Computed values

Crystal & Symmetry & System & Theory & Remark & V/N [Å³/atom] & experimental value \\
\hline
Bi$_2$ZnBa$_2$ & Ibam & - & MACE-MPA-0 (machine-learned potential) & - & 39 & volume 36.96 Å³/atom (200 K, diffraction) \\
Zn$_3$Pt$_3$Sc$_2$Zr & Amm2 & - & PET-OMAD-S (machine-learned potential) & - & 17 & - \\
In$_2$CaGeO$_6$ & R$\bar{3}$ & - & MACE-MPA-0 (machine-learned potential) & - & 14 & - \\
BiIrZr$_6$Sb & P$\bar{6}$ & - & PET-OMat-S (machine-learned potential) & - & 22 & - \\
RuLaBa$_2$O$_6$ & R$\bar{3}$ & - & PBEsol & - & 15 & RuLaBa2O6 (P-1): volume 15.59 Å³/atom (diffraction) \\
Sb$_2$SSe$_2$ & P$\bar{3}$m1 & - & r²SCAN+rVV10 & - & 27 & - \\
In$_3$Pt$_2$ & P$\bar{3}$m1 & uniaxial strain ε = -2% along [11$\bar{2}$0] & r2SCAN & - & 20 & - \\
Ni$_3$Mo & Pm$\bar{3}$n & - & PET-OMat-S (machine-learned potential) & - & 12 & Ni3Mo (Pmmn): volume 11.90 Å³/atom (diffraction) \\
MnKCl$_3$ & Pm$\bar{3}$m & -3% (111) biaxial strain & PBEsol+U & - & 24 & - \\
VNaAgF$_6$ & F$\bar{4}$3m & - & PET-OMat-S (machine-learned potential) & - & 17 & - \\
PtZrGe & Pnma & -0.5% (001) biaxial strain & PBEsol & - & 17 & unstrained PtZrGe (Pnma): volume 16.91 Å³/atom (295 K, diffraction) \\
VS$_2$ & P$\bar{3}$m1 & - & rev-vdW-DF2 & - & 17 & - \\
Sb$_2$Si$_3$S$_9$ & P6$_3$/m & -2% (0001) biaxial strain & r²SCAN+D3(BJ) & - & 25 & - \\
AlSBr & P21/m & - & rev-vdW-DF2 & - & 26 & - \\
ZnPbIn$_2$Cl$_6$ & R$\bar{3}$ & - & MACE-MPA-0 (machine-learned potential) & - & 30 & - \\
VPbS$_3$ & Cmc2$_1$ & nonmagnetic calculation & PBEsol & - & 20 & - \\
FeMn & Cmmm & +1.2% (010) biaxial strain & MEAM (force field) & - & 12 & - \\
In$_4$BP$_3$As$_2$ & Imm2 & - & PBEsol & - & 23 & - \\
HfYNO$_2$ & I2$_1$2$_1$2$_1$ & at 5 gigapascals & PBEsol & - & 12 & - \\
Pd$_6$Rh$_2$Mn & C2/m & - & PBEsol & not the ground state & 14 & - \\
NiCdRbCsF$_6$ & F$\bar{4}$3m & AFM, alternating (001) planes & r2SCAN & - & 16 & - \\
Ni$_2$FeSe$_4$ & C2/m & ↑↑↓ & PBEsol & - & 16 & - \\
SnTiPb$_2$O$_6$ & Fm$\bar{3}$m & - & r2SCAN & - & 13 & - \\
Hf3Ru2Ni & I4/mmm & I4/mmm order with 67% unlike pairs & r2SCAN & - & 17 & - \\